First-principles data

We ran HSE06+D3(BJ) on Sn3GeS2Se6 [#156] (-0.8% biaxial strain in the (0001) plane) and found that its V/N is 22.8 Å³/atom. When Ti3Sn [Pm-3m] (-0.5% uniaxial strain along [111]) is calculated with HSEsol, the V/N is 17.3 Å³/atom. We ran r²SCAN+SOC on Pt2Cu5Ni [#139] (+1% biaxial strain in the (100) plane) and found that its V/N is 12.5 Å³/atom. When La2TaNb3Ir4 [#21] is calculated with PET-OMat-S (machine-learned potential), the V/N is 21.5 Å³/atom. We ran r2SCAN on InTe [#225] and found that its V/N is 30.2 Å³/atom. In the lab, InTe (Fm-3m) shows a volume of 29.22 Å³/atom (diffraction). We ran r2SCAN on HfRu2TiO8 [Cmm2] and found that its V/N is 11.0 Å³/atom. We ran r2SCAN on Al2Te3 [#8] and found that its V/N is 32.7 Å³/atom. We ran LDA on BaBi2O4 [#12] (-1.2% biaxial strain in the (100) plane) and found that its V/N is 17.6 Å³/atom. We ran HSE06 on SiSnO4 [#65] and found that its V/N is 9.8 Å³/atom. When VRhSb [#216] (at 7.5 GPa) is calculated with SCAN, the V/N is 17.3 Å³/atom. We ran vdW-DF3-opt2 on Zn4Cu4As3P [I4mm] and found that its V/N is 15.2 Å³/atom. We ran mBEEF on CsTlInNbTe4 [#23] and found that its V/N is 42.4 Å³/atom. We ran MEAM (force field) on bcc Mo (+1.6% biaxial strain in the (110) plane) and found that its V/N is 15.9 Å³/atom. As measured, unstrained Mo (Im-3m) has a volume of 15.58 Å³/atom (diffraction). When Hf4Ir4Bi3Sb [#215] is calculated with MACE-MPA-0 (machine-learned potential), the V/N is 22.1 Å³/atom. We ran WC on TaNbGe [Fmmm] and found that its V/N is 16.7 Å³/atom. When WAu4 [#166] is calculated with HISS, the V/N is 17.0 Å³/atom. We ran r2SCAN on IrGa2 [Fm-3m] and found that its V/N is 16.9 Å³/atom. Measurements on IrGa2 (Cmcm) find a volume of 15.32 Å³/atom (diffraction). We ran PET-OMAD-S (machine-learned potential) on AlRu [#123] and found that its V/N is 13.2 Å³/atom. In experiments on AlRu (Pm-3m), the volume is 13.39 Å³/atom (diffraction). When AgZnInSe3 [#1] is calculated with r2SCAN, the V/N is 26.2 Å³/atom. When MgZn5O6 [#164] (at 12 GPa) is calculated with HSE06, the V/N is 9.1 Å³/atom. We ran HSE06 on CuAgZnSiSTe3 [#1] (-0.8% biaxial strain in the (001) plane) and found that its V/N is 25.9 Å³/atom. When Ba2LaRuO6 [#148] (-1.5% biaxial strain in the (0001) plane) is calculated with SevenNet-0 (machine-learned potential) (remark: not the ground state), the V/N is 16.0 Å³/atom. As measured, unstrained Ba2LaRuO6 (P-1) has a volume of 15.59 Å³/atom (diffraction). When TaRhCoCu [#216] is calculated with PET-OMat-S (machine-learned potential), the V/N is 13.6 Å³/atom. We ran HSE03 on NbS [#109] and found that its V/N is 15.3 Å³/atom. In the lab, NbS (P-6m2) shows a volume of 15.55 Å³/atom (diffraction).